Calculated properties

Formula & Space group & Case & Method & Remark & Result & observed \\
\hline
Ta₃HgN & #63 & - & r2SCAN & - & calculated band gap 0.00 eV & - \\
ordered V₂In₀.₅Al₀.₅C & #187 & - & optB88-vdW & - & density of states within about 0.2 eV of the Fermi level 0.645 states/eV per atom & - \\
Au7Si & Fm-3m & - & PET-OMat-S (machine-learned potential) & - & volume 17.7 Å³/atom & - \\
NaLi5O6 & R32 & - & MVS & - & calculated band gap 2.32 eV & - \\
Pd₃PtNi₆ & #6 & 54% unlike-species pairs, Pm ordering & PBEsol & - & net moment 0.54 μB/atom & - \\
CrCu4 & I4/m & - & EV93 & - & density of states within about 0.2 eV of the Fermi level 0.486 states/eV per atom; spin polarisation near the Fermi level 26.76 %; largest spin moment on one atom 3.162 μB & - \\
FeZn₆ & #225 & ferromagnetic order & r2SCAN & - & lattice constant a 7.396 Å; density 7.356 g/cm³; mean distance to the nearest neighbour 2.615 Å & - \\
MgZrIrCo & #131 & - & MACE-MPA-0 (machine-learned potential) & - & volume 15.8 Å³/atom & - \\
ordered In₀.₂Ga₀.₈P₀.₈Sb₀.₂ & #160 & - & M06-HF & - & calculated smallest direct gap 5.298 eV & - \\
ZnSnSb2 & I-42d & +2.4% uniaxial strain along [110], other dimensions held & HISS & - & calculated smallest direct gap 0.692 eV & unstrained ZnSnSb2 (I-42d): band gap 0.4 eV \\
Pt₄MgGa₅ & #8 & - & r²SCAN+rVV10 & - & density of states within about 0.2 eV of the Fermi level 0.242 states/eV per atom & - \\
AlSiTaO₆ & #102 & - & DD-r²SCANH & - & calculated band gap 4.93 eV & - \\
C₄H₈N₁₀O₈ & #2 & - & r²SCAN+rVV10 & doubtful & hole mass (harmonic mean over directions) 6.694 m_e & - \\
MoSn₂ & #70 & - & SevenNet-0 (machine-learned potential) & - & energy of formation -0.05 eV/atom & - \\
Sr₃Pb₅O₈ & #107 & - & PBEsol & - & volume 18.4 Å³/atom & - \\
MnCo₂Pt₄Ni & #10 & - & PET-OMat-S (machine-learned potential) & - & shear modulus (Hill average) 107.9 GPa; Young's modulus (Hill average) 251.6 GPa; Poisson's ratio (Hill average) 0.167; longitudinal speed of sound in a polycrystal 4.119 km/s; transverse speed of sound in a polycrystal 2.605 km/s; elastic Debye temperature 360.9 K & - \\
ZrMoSi & #62 & - & AM05 & - & calculated band gap 0.00 eV & - \\
Ge₂SnSSe₂ & #5 & 50% unlike-species pairs, C2 ordering & r2SCAN & - & energy relative to the Imm2 order -1.660 meV/atom & - \\
Cu₃AgCd₂Si₂Se₈ & #5 & - & PBEsol & doubtful: the gap is so narrow that the bands may be inverted & mean electron mass 0.05 m_e & - \\
TaCo₃Si₅ & #44 & - & LDA & doubtful: it includes the strain energy of another functional's geometry & energy of formation -0.53 eV/atom & - \\
RaSr2Pb6As6 & P-31m & - & PBEsol & - & energy of formation -0.38 eV/atom & - \\
Ni₃AuSn₂ & #156 & - & PBEsol & - & density of states within about 0.4 eV of the Fermi level 0.657 states/eV per atom & - \\
ZrReS₄ & - & nanosheet, at the lattice parameters of MoReS₄ & PBEsol & - & density of states within about 0.2 eV of the Fermi level 0.582 states/eV per atom & - \\
HfSc₂PdCu₂Zn₃ & #38 & -0.75% (001) biaxial strain & r2SCAN & - & calculated band gap 0.00 eV & - \\
La₃RuPb & #221 & at the lattice parameters of La₃RuSn & SOGGA & - & bulk modulus 62 GPa & - \\
Y2Pt4In3 & P-3m1 & - & PBEsol & doubtful: it relaxed to a cell whose proportions differ from the given one's by over 8% & energy of formation -0.78 eV/atom & - \\
Ta3NbO6 & P-1 & +2.4% uniaxial strain along [100], other dimensions held & PBEsol & - & hole mass (harmonic mean over directions) 1.811 m_e; energy relative to the unstrained cell 6.474 meV/atom; uniaxial stress, positive in tension 6.593 GPa & - \\
Rb2Na3Br5 & C2/m & +1% uniaxial strain along [001], other dimensions held & HSE06 & - & calculated smallest direct gap 5.173 eV & - \\
HfAgCuAl & #216 & - & PET-OMat-S (machine-learned potential) & - & shear modulus (Hill average) 27.47 GPa; Young's modulus (Hill average) 76.82 GPa; elastic constant C11 142.5 GPa; elastic constant C12 117.1 GPa; elastic constant C44 45.81 GPa; Poisson's ratio (Hill average) 0.398 & - \\
Cr3Zn & Cmmm & - & MS-PBEl & doubtful: it includes the strain energy of another functional's geometry & energy of formation 0.23 eV/atom & - \\
Ta₄AuHgC₂ & #187 & - & HSE06 & doubtful: it includes the strain energy of another functional's geometry & energy of formation -0.49 eV/atom & - \\
Te₂SeSO₈ & #8 & ε_[100] = -0.8%, uniaxial & PBEsol & - & volume 14.9 Å³/atom & - \\